DFT results

Crystal; Symmetry; Case; Functional; Remark; Result; experimental value
güggenite (MgCu2O3); -; -1% uniaxial strain along [100]; r2SCAN; -; "lattice constant a 3.987 Å; lattice constant b 9.379 Å; lattice constant c 3.173 Å; density 5.582 g/cm³; mean distance to the nearest neighbour 1.936 Å; shortest distance from Cu to its first shell of neighbours 1.908 Å"; MgCu2O3 (Pmmn): a = 4, b = 9.35, c = 3.19 Å (diffraction, on the paper's own axes)
PtNb2S6; #12; at 1.5 GPa; TM; -; density of states within about 0.2 eV of the Fermi level 0.147 states/eV per atom; -
Ti2MnAu9; #123; -; PET-OMat-S (machine-learned potential); -; lowest optical phonon at the zone centre (negative if imaginary) 18.80 cm⁻¹; -
Hf5NbCo4; #123; -; PET-OMat-S (machine-learned potential); -; volume 16.6 Å³/atom; -
Y2CoTiO6; #148; -; PBEsol+SOC; doubtful; "density of states within about 0.2 eV of the Fermi level 0.773 states/eV per atom; largest spin moment on one atom 1.604 μB; largest orbital moment on one atom, in size 0.120 μB"; -
Pb2ZnS3; Amm2; -; HSE06; -; calculated smallest direct gap 1.573 eV; -
CoRu3Cu4; #99; -; r2SCAN; -; "reflectance at 589 nm 69.79 %; refractive index at 589 nm 3.499; refractive index at 193 nm 1.012"; -
sulphur trioxide; #14; +1% biaxial strain in the (001) plane; rev-vdW-DF2; -; volume 13.3 Å³/atom; unstrained SO3 (P21/c): volume 13.78 Å³/atom (diffraction)
Ge2SeTe; -; nanosheet, +1.5% biaxial strain in its plane; PBEsol; -; lowest optical phonon at the zone centre (negative if imaginary) 60.84 cm⁻¹; -
barium hexafluoronickelate(IV); #166; -; r2SCAN-L; -; hole mass (harmonic mean over directions) 4.852 m_e; -
LuAsSb; #129; -; PBEsol; doubtful; density of states within about 0.2 eV of the Fermi level 0.589 states/eV per atom; -
BaSrFe2O6; #123; +2.25% shear strain between [001] and [100]; HSE06; -; magnetic moment 0.80 μB/atom; -
MnNF; #31; -; LAK; -; magnetic moment 0.00 μB/atom; -
KCdCrBr6; #149; -; DD-PBE0; -; calculated band gap 4.12 eV; -
PtI2Br; #15; -2% biaxial strain in the (001) plane; HSE06; -; calculated band gap 1.05 eV; -
CaVS3; #62; -; HSEsol; -; magnetic moment 0.20 μB/atom; -